Computed values

At the DFT-LDA level, the Ti_Nb defect (site 1 of 2) in NaLiNb2O6 [No. 146] (25% Ti) shows a total spin magnetic moment of the cell of 1 Bohr magnetons and a largest on-site spin moment of 0.107 Bohr magnetons. According to r²SCAN, BaPbZrSnO6 [Pmm2] (remark: doubtful: it includes the strain energy of another functional's geometry) has a ΔH_f of -2.64 eV per atom. According to GGA-PBEsol, an isolated sheet of BaSr3F4I4 (remark: doubtful) has a mean interatomic distance between barium and its 4 nearest neighbouring atoms of 2.626 Å. At the GGA-PBEsol level, the (010) surface of Zr4CrN5 [Immm] (6.8 Å film) shows a density of electronic states g(E) within roughly 0.2 eV on either side of the Fermi level of 0.341 states/eV per atom, a spin polarisation near the Fermi level of 5.87 % and a largest on-site spin moment of 2.484 Bohr magnetons. According to GGA-PBE, the neutral In_i defect in InGaAlSb3 [No. 44] (30-atom cell, from the pure elements) (remark: doubtful: it includes the strain energy of another functional's geometry) has a formation enthalpy of 1.91 eV. At the HSE06@PBE level, an isolated sheet of Hf2ZrS6 [No. 148] (2 layers) shows a theoretical E_g (direct) of 2.594 eV. At the GGA-PBE level, the neutral Vac_Hf defect in Cu3Au-type HfIr3 (32-atom cell) shows an average outward displacement of the defect's nearest neighbors of -0.080 Å and a largest displacement magnitude among host-lattice atoms of 0.080 Å. According to PET-OMat-S (machine-learned potential), the (010) surface of NiSi [Pmmn] (8.1 Å film) has a surface energy per unit area of 1.67 J m-2. At the PBE+D3(BJ) level, an isolated sheet of ScSbSe2Te [No. 160] (2 layers) shows a cleavage energy E_cl of 0.73 J m-2. At the DFT-LDA level, the neutral Vac_O defect (site 2 of 4) in Mg4CdZnO6 [No. 10] (24-atom cell, from the pure elements) (remark: doubtful: it includes the strain energy of another functional's geometry) shows a formation enthalpy of 4.75 eV. According to PBE+D4, an alpha-bismuth oxide(010) slab [No. 14] (12.1 Å film) has a VBM depth below vacuum of 5.00 eV. According to PET-OMAD-S (machine-learned potential), Ga3Al2As5 [Cm] has a ΔH_f of -0.36 eV per atom. According to PET-OMat-S (machine-learned potential), orthorhombic tantalum(V) nitride has a ΔH_f of -1.11 eV per atom. As measured, it has a formation enthalpy of -849.8 kJ/mol (powder, high-temperature oxide melt drop solution calorimetry). At the PET-OMAD-S+D3(BJ) (machine-learned potential) level, an Al3PAsSb(010) slab [No. 8] (4.1 Å film) shows a surface energy per unit area of 0.89 J m-2. According to GGA-PBEsol, the neutral H_i defect in SnSiC2 [No. 156] (32-atom cell, from the pure elements) has a formation enthalpy of 2.00 eV. At the PBE+D3(BJ) level, indium monoselenide [No. 160] shows a volume of 29.0 A^3/atom. At the r²SCAN level, the neutral Vac_N defect in InAlN2 [No. 122] (32-atom cell, from the pure elements) shows a formation enthalpy of 3.59 eV. According to GGA-PBE, Al substituting for Sn in SnSi2Ge3 [P3m1] (1 in 4) has a density of electronic states g(E) within roughly 0.4 eV on either side of the Fermi level of 0.096 states/eV per atom. At the DFT-LDA level, K2Bi2SnS6 [No. 162] shows a Debye temperature Θ_D from the average sound velocity of 221.3 K. At the SevenNet-0 (machine-learned potential) level, Sc6Ga2BAl3N12 [P31m] shows a Hill shear modulus of 55.45 GPa, a polycrystalline Young's modulus (Hill) of 148.4 GPa, an ω_max(Γ) of the simulation cell of 804.0 cm⁻¹, a mixing enthalpy with respect to P3m1 Sc2GaAlN4 and P3m1 Sc2BAlN4 of -11.55 meV per atom, a Voigt-Reuss-Hill Poisson ratio ν_VRH of 0.338 and an isotropic aggregate V_P of 7.744 km/s. According to GGA-PBE, ZrTi2O [No. 65] has a length of lattice vector a of 4.674 Å, a unit-cell edge length b of 8.426 Å, a unit-cell edge length c of 3.037 Å, a D_calc of 5.635 g/cm³, a nearest-neighbor distance averaged over all atoms of 2.152 Å and a closest atom–atom distance of 2.091 Å. At the AM05 level, beta-HGaO2 (remark: doubtful: it includes the strain energy of another functional's geometry) shows a ΔH_f of -1.55 eV per atom. In the lab, HGaO2 (Pnma) shows a formation enthalpy of -705.1 kJ/mol (powder, from solubility measurements and heat-capacity entropy). According to r²SCAN, Zr2Ti3N5 [No. 166] has a length of lattice vector a of 3.099 Å and a unit-cell edge length c of 37.94 Å. According to PET-OMAD-S (machine-learned potential), the (10-10) surface of wurtzite GaP [P63mc] (13.4 Å film) has a surface energy per unit area of 0.76 J m-2. Experiment gives GaP (zinc-blende, F-43m) a surface energy of 1.9 J/m² ((110) face).